Calculated properties

Ta₂FeCoPd₄ (Cmmm, orthorhombic) by EAM (force field) (remark: doubtful: it relaxed to a cell whose proportions differ from the given one's by over 8%) -> cell volume per atom 14.7 Å³ per atom
NbAgCu4 (F-43m) by LDA -> cell volume per atom 12.7 Å³ per atom
La5YO9 (P3m1) by PET-OMAD-S+D3(BJ) (machine-learned potential) (remark: doubtful: it relaxed to a cell whose proportions differ from the given one's by over 8%) -> cell volume per atom 15.1 Å³ per atom
ZnInAlSe2S2 (C2) by r2SCAN+rVV10 -> cell volume per atom 23.9 Å³ per atom
KNaAl₂Si₂ (P4mm, tetragonal) by r²SCAN -> cell volume per atom 23.3 Å³ per atom
SiF4 (I-43m) by LDA -> cell volume per atom 12.0 Å³ per atom; vs experiment: volume = 15.83 Å³/atom (diffraction)
CaAuAgSiGe (C222₁, orthorhombic) by r²SCAN -> cell volume per atom 19.6 Å³ per atom
Ca2GaGe (Amm2) by SCAN -> cell volume per atom 25.3 Å³ per atom
FrCsPtH₂ (Cmcm, orthorhombic) by PET-MAD-S 1.6 (machine-learned potential) (remark: doubtful: it relaxed to a cell whose proportions differ from the given one's by over 8%) -> cell volume per atom 28.5 Å³ per atom
ThCr2Si2-type LaCo₂P₂ by MACE-MPA-0 (machine-learned potential) -> cell volume per atom 16.0 Å³ per atom
Rb2AcBiS4 (P2/m), at 2 GPa by MACE-MPA-0 (machine-learned potential) -> cell volume per atom 29.9 Å³ per atom
zirconium monogermanide (Cmcm, orthorhombic), -3% biaxial strain in the (001) plane by OFR2 -> cell volume per atom 17.9 Å³ per atom
Cd₂SnSiSb₄ (I4̄, tetragonal) by SevenNet-l3i5 (machine-learned potential) -> cell volume per atom 34.0 Å³ per atom
TeN2 (Fd-3m) by LDA -> cell volume per atom 25.5 Å³ per atom
Cd2SeTe (I-42d), at 2 GPa by SevenNet-0+D3(BJ) (machine-learned potential) -> cell volume per atom 30.3 Å³ per atom
BaZn₂N₂ (P3̄m1, trigonal) by r²SCAN -> cell volume per atom 14.7 Å³ per atom
wolframite-type indium tantalate by HSE06 -> cell volume per atom 12.1 Å³ per atom; vs experiment: volume = 11.98 Å³/atom (diffraction)
CuAuAgIn₂ (P3m1, trigonal) by MACE-MPA-0 (machine-learned potential) -> cell volume per atom 20.4 Å³ per atom
Au₂GaBS₄ (I4̄, tetragonal) by PBEsol+D3(BJ) -> cell volume per atom 17.6 Å³ per atom
TaHfMo4 (P-3m1) by PET-OMat-S (machine-learned potential) -> cell volume per atom 16.9 Å³ per atom
InGaAl₃N₅ (R3m, rhombohedral), +1.5% biaxial strain in the (0001) plane by PET-OMAD-S (machine-learned potential) -> cell volume per atom 11.9 Å³ per atom
lithium azide (I4/mcm, tetragonal) by optPBE-vdW -> cell volume per atom 10.8 Å³ per atom
AlPOSe₃ (P1, triclinic) by r²SCAN -> cell volume per atom 24.3 Å³ per atom
La₂PdTe (R3̄m, rhombohedral) by r2SCAN+rVV10 -> cell volume per atom 31.0 Å³ per atom